Crystal & Symmetry & System & experiment & Method & Remark & Room-temperature resistivity [micro-ohm cm] \\
\hline
Ni3Mo & #47 & - & - & PBEsol & - & 15.5 \\
Ni2PtW & #119 & - & - & PBEsol & - & 25.0 \\
ordered CaMg0.5Zn1.5 & #166 & - & - & PBEsol & - & 20.2 \\
ZnNiIrNb & #119 & - & - & r2SCAN & doubtful & 40.3 \\
CuRuZrMg & #99 & - & - & PBEsol & - & 26.5 \\
Sn2Rh3Y & #183 & - & - & PBEsol & - & 9.9 \\
ordered W0.5Mo0.5Ru2Rh & #38 & on the lattice of WMoRu4Ag2 & - & PBEsol & - & 17.2 \\
Pd5TiSb & #123 & - & - & PBEsol & - & 47.7 \\
Al3RuTa2 & #166 & - & - & r2SCAN & - & 52.3 \\
ZrYC2 & #123 & - & - & r2SCAN & doubtful & 20.1 \\
Rh3YP & #107 & - & - & PBEsol & - & 25.9 \\
TaTi3C2 & #166 & - & - & PBEsol & - & 33.3 \\
ordered Ta0.5Nb0.5Mo & #225 & - & - & r2SCAN & - & 4.6 \\
W2TiC2 & #71 & on the lattice of TiV2C2 & - & PBEsol & - & 27.6 \\
RuTa5 & #123 & - & - & r2SCAN & - & 13.8 \\
L12 Ni3Sn & Pm-3m & - & Ni3Sn (P63/mmc): resistivity 6.5 μΩ cm (single crystal, 300 K, resistivity with current along c) & r2SCAN & doubtful & 36.2 \\